DFT results

- Nb5Ge3 [I4/mcm], (001) surface: r2SCAN meta-GGA work function 3.8 eV
- LaIrIn2 [Cmcm], (130) surface: DFT (PBEsol) work function 3.8 eV
- Nb4W2Mo3(11-20) slab [P-3m1, No. 164]: r2SCAN meta-GGA work function 4.5 eV
- Sr2N [R-3m], (01-18) surface: r²SCAN+rVV10 work function 2.7 eV
- YNiIn2 [Cmcm], (010) surface, no spin: r2SCAN meta-GGA work function 3.2 eV
- NaSr3(111) slab [Pm-3m, No. 221]: r2SCAN meta-GGA work function 2.7 eV
- TiZnAl2 [P4/mmm], (212) surface: r²SCAN+rVV10 work function 4.3 eV
- ScAgSn2(211) slab [P4/mmm, No. 123]: r2SCAN meta-GGA work function 4.0 eV
- Ti2MoIr(210) slab [Fm-3m, No. 225]: r2SCAN meta-GGA work function 4.0 eV
- Na2HgPb(110) slab [Cmcm, No. 63]: r²SCAN+rVV10 work function 3.1 eV
- KBa2O(021) slab [Cmme, No. 67]: r²SCAN+rVV10 work function 2.4 eV
- MnCoAs(210) slab [Pnma, No. 62]: r2SCAN meta-GGA work function 4.4 eV
- Ni2B(312) slab [I4/mcm, No. 140], non-spin-polarized: r2SCAN meta-GGA work function 5.1 eV
- La2Al2Ge3(111) slab [C2/m, No. 12]: r²SCAN+rVV10 work function 2.9 eV
- Hf4AlP(101) slab [P4/mcc, No. 124]: r2SCAN meta-GGA work function 3.6 eV
- Sc2BiSe(11-28) slab [P6_3/mmc, No. 194]: r²SCAN+rVV10 work function 3.5 eV
- Sr2BiO4(130) slab [Pbam, No. 55]: r2SCAN meta-GGA work function 4.5 eV
- Ni5B3 [I4/mcm], (001) surface, no spin: r2SCAN meta-GGA work function 5.3 eV
- Sr2BiRhO6(111) slab [C2/m, No. 12]: r2SCAN meta-GGA work function 5.1 eV
- MoRh2 [Pnma], (100) surface: r2SCAN meta-GGA work function 4.7 eV
- TaVB3(131) slab [Cmcm, No. 63]: r2SCAN meta-GGA work function 4.6 eV
- FeAl6 [Cmcm], (111) surface, no spin: r2SCAN meta-GGA work function 4.3 eV
- ZrPdSb [Pnma], (112) surface: DFT (PBEsol) work function 4.4 eV
- orthorhombic IrSi(001) slab: r2SCAN meta-GGA work function 4.8 eV; vs experimental value: IrSi (Pnma): work function 5.08 eV (photoemission in UHV)
- Zr3SiC [Cmcm], (011) surface: r2SCAN meta-GGA work function 3.6 eV
- YRhGe2 [Cmcm], (111) surface: r2SCAN meta-GGA work function 3.9 eV
- AgSn4Se5(310) slab [I4/m, No. 87]: r²SCAN+rVV10 work function 4.6 eV
- CaZn5(21-31) slab [P6/mmm, No. 191]: r2SCAN meta-GGA work function 3.9 eV
- Ti5Sn2(401) slab [C2/m, No. 12]: r2SCAN meta-GGA work function 4.1 eV
- ScOsB2(100) slab [Pnma, No. 62]: r2SCAN meta-GGA work function 3.2 eV
- MAX-phase V2GaC(10-10) slab: r2SCAN meta-GGA work function 4.3 eV
- Cr3Si-type Mo3Pt(321) slab: r2SCAN meta-GGA work function 4.3 eV